DFT results

| Compound | Space group | System | experiment | Theory | Result |
|---|---|---|---|---|---|
| hexagonal pentaniobium trisilicide | P6₃/mcm | - | Nb5Si3 (I4/mcm): volume = 16.03 Å³/atom (diffraction) | r²SCAN | volume 16.2 Å³ per atom |
| orthorhombic Ba₃ZrTiRuO₉ | Amm2 | - | - | MACE-MPA-0 (machine-learned potential) | volume 14.0 Å³ per atom |
| orthorhombic NbVN₂ | Pmm2 | uniaxially strained by +0.5% along [010] | - | GGA-PBEsol | volume 9.6 Å³ per atom |
| rhombohedral KNaSrCaI₆ | R3 | uniaxially strained by +1% along [112̄0] | - | HSEsol | calculated VBM–CBM gap 4.88 eV |
| CdZn7O8 | P3m1 | -1% biaxial strain in the (11-20) plane | - | HSE | unit cell dimension a 3.276 angstrom; c-axis length 21.19 angstrom; mass density 5.827 g cm⁻³; avg. NN distance rNN 1.986 angstrom; shortest center-to-vertex distance in the Zn coordination polyhedron 1.964 angstrom; longest center-to-vertex distance in the Zn coordination polyhedron 1.995 angstrom |
| hexagonal Mg₃RuPd₂Pb₃ | P6̄2m | - | - | GGA-PBEsol | ΔEf -0.21 eV per atom |
| C11H7AuIN | P-1 | at 4 GPa | - | mBEEF | calculated Eg (direct) 2.539 eV |
| monoclinic Sr₂VNbO₆ | C2/m | alternating spin-up and spin-down (010) planes | - | GGA-PBEsol | density of states within about 0.4 eV of the Fermi energy 0.301 states/eV per atom; energy difference E − EFM (reference initialized as FM) -29.82 meV per V atom |
| trigonal Zr₆C | P3̄1m | - | - | r²SCAN | single-crystal elastic constant C33 183.8 GPa; single-crystal elastic constant C44 49.84 GPa; νH 0.274; vL (polycrystal) 5.345 km s⁻¹; speed of sound (shear waves, polycrystal) 2.983 km s⁻¹; elastic Debye temperature θD 356.9 K |
| rhombohedral Ru₂Ag₂Co | R3m | parallel (FM) spin order | - | BEEF-vdW | density of states within about 0.4 eV of the Fermi energy 1.005 states/eV per atom; spin polarisation of the electronic states near the Fermi level -21.77 %; largest atomic spin magnetic moment 1.681 μB |
| PdTeSe | P-3m1 | - | - | r²SCAN+D3(BJ) | ΔEf -0.31 eV per atom |
| orthorhombic germanium monosulfide | - | - | hole mass = 2.44 m_e (orthorhombic layered, along c, 77 K, ARPES) | MS2 | directionally averaged hole effective mass (harmonic mean) 1.060 m_0 |